When SrPbF₄ (#166) (ε_biax = +1% in the (0001) plane) is calculated with MACE-MPA-0 (machine-learned potential), the volume per atom is 17.7 Å^3/atom. We ran GFN1-xTB (tight binding) on SnSi₅Ge₆ (#156) (ε_biax = +3% in the (0001) plane) and found that its volume per atom is 24.9 Å^3/atom. We ran PET-MAD-S 1.6 (machine-learned potential) on ordered Hf₀.₄Zr₀.₆O₂ (#166) (-3% uniaxial deformation along [0001]) and found that its volume per atom is 10.8 Å^3/atom. We ran DFT (PBEsol) on Ti₂Fe₄SnC (#123) and found that its volume per atom is 11.4 Å^3/atom. When SnSiGe2 (I-42d) (+3% biaxial strain in the (001) plane) is calculated with GFN1-xTB (tight binding), the volume per atom is 25.8 Å^3/atom. Experiment gives unstrained CsSnI3 (Pnma) a volume of 43.59 Å³/atom (300 K, diffraction). When B-alpha CsSnI₃ (+1.2% uniaxial deformation along [111]) is calculated with WC, the volume per atom is 47.1 Å^3/atom. When Y₃InGa₂N₆ (#156) is calculated with DFT (PBEsol), the volume per atom is 15.3 Å^3/atom. We ran rSCAN on Al4P3As (I-42m) (+1% biaxial strain in the (001) plane) and found that its volume per atom is 21.3 Å^3/atom. We ran DFT (r2SCAN) on Sn₂ZnSe₃ (#164) and found that its volume per atom is 24.3 Å^3/atom. When ordered CaZr₀.₅Ti₀.₅O₃ (#25) is calculated with MACE-MPA-0+D3(BJ) (machine-learned potential), the volume per atom is 13.6 Å^3/atom. We ran MACE-MPA-0 (machine-learned potential) on MgCdZnS₃ (#156) and found that its volume per atom is 23.2 Å^3/atom. We ran DFT (PBEsol) on Si₃CO₈ (#5) and found that its volume per atom is 11.7 Å^3/atom.